1. Sn2GeSi (I212121): PET-MAD-S 1.6 (machine-learned potential) bulk modulus B0 54 GPa
2. NaSrGaF6 (P312), oxygen-for-fluorine substitution (O_F), doped with 16.7% oxygen: DFT-PBEsol net spin magnetisation per cell 1 Bohr magnetons, max. atomic spin moment ms 0.809 Bohr magnetons
3. InAl2NAs2(010) surface (Cm), 3.7 Å thick film: MS-PBEl electron affinity (EA) 3.66 eV
4. ScCoCuSn (F-43m), neutral cobalt vacancy (V_Co), 32-atom supercell: HISS electronic DOS in a window of about ±0.4 eV centered on the Fermi energy 0.443 states/eV per atom
5. MgZr3Pd12 (P4/mmm), neutral palladium vacancy (V_Pd) (site 2 of 5), 32-site supercell, all Δμ = 0 relative to the elemental phases: MACE-MPA-0 (machine-learned potential) E_f 2.38 eV
6. W2B (I4/mcm), bismuth-for-tungsten substitution (Bi_W), sublattice concentration 1/16: r2SCAN+SOC electronic DOS in a window of about ±0.4 eV centered on the Fermi energy 0.469 states/eV per atom
7. Ir8Mg5CdSi2 (Amm2): DFT (r2SCAN) electronic DOS in a window of about ±0.4 eV centered on the Fermi energy 0.338 states/eV per atom, mixing enthalpy with respect to I4/mmm Ir4Cd3Si and I4/mmm Ir4Mg3Si -9.608 meV per atom
8. ScTa2Ru(010) surface (Immm), 6.7 Å thick film: HISS electronic DOS in a window of about ±0.2 eV centered on the Fermi energy 0.794 states/eV per atom
9. RuRh3Co2Al6 (P4/mmm), neutral ruthenium vacancy (V_Ru), 48-site supercell, all Δμ = 0 relative to the elemental phases: PET-OMat-S (machine-learned potential) E_f 1.44 eV
10. BaZn2Si2O7 (Cmcm), antimony-for-silicon substitution (Sb_Si), sublattice concentration 1/4: mBJ net spin magnetisation per cell 1 Bohr magnetons, max. atomic spin moment ms 0.215 Bohr magnetons
11. TiMnCu4Ga2 (P4/mmm): DFT (r2SCAN) lattice parameter along the a axis 4.236 Å, c-axis lattice parameter 5.872 Å, crystal density 7.822 g cm⁻³, average distance from each atom to its closest neighbor 2.574 Å, mean Ti–neighbor distance (14 nearest neighbors) 2.751 Å
12. V5Cr(10-10) surface (P63/mmc), 12.8 Å thick film: r2SCAN+rVV10 surface energy 3.06 J/m2
13. HfZr3Pd2 (P4mm), Pt substituting for Pd (next to 8 Zr), 1 in 8: DFT-PBEsol electronic DOS in a window of about ±0.4 eV centered on the Fermi energy 0.682 states/eV per atom
14. Mg2Sc2Ag3Zn (P-4m2), cadmium-for-magnesium substitution (Cd_Mg), doped with 25% cadmium: DFT (r2SCAN) electronic DOS in a window of about ±0.4 eV centered on the Fermi energy 0.537 states/eV per atom
15. RbGaSbH (P3m1), (11-20) surface, 8.7 Å film: hybrid DFT (HSE06) slab thickness d between the centres of the outermost atoms 8.817 Å, shortest interatomic contact 1.598 Å
16. Tl2Hg3Se4 (C2/c), In substituting for Tl, 1 in 8: r2SCANh computed maximum bandgap in the neighbourhood of the Fermi energy 1.814 eV, computed gap between the highest occupied and lowest unoccupied levels 1.814 eV [experiment: undoped Tl2Hg3Se4 (C2/c): optical gap 1.57 eV (at an unstated temperature)]